Simulation summary

HSEsol+SOC predicts that orthorhombic TiMo₅ (Cmmm) has a volume of 15.1 Å³ per atom.
MACE-MPA-0 (machine-learned potential) predicts that wurtzite CdS (P63mc) has a volume of 26.3 Å³ per atom. As measured, CdS (P63mc) has a volume of 25.12 Å³/atom (diffraction).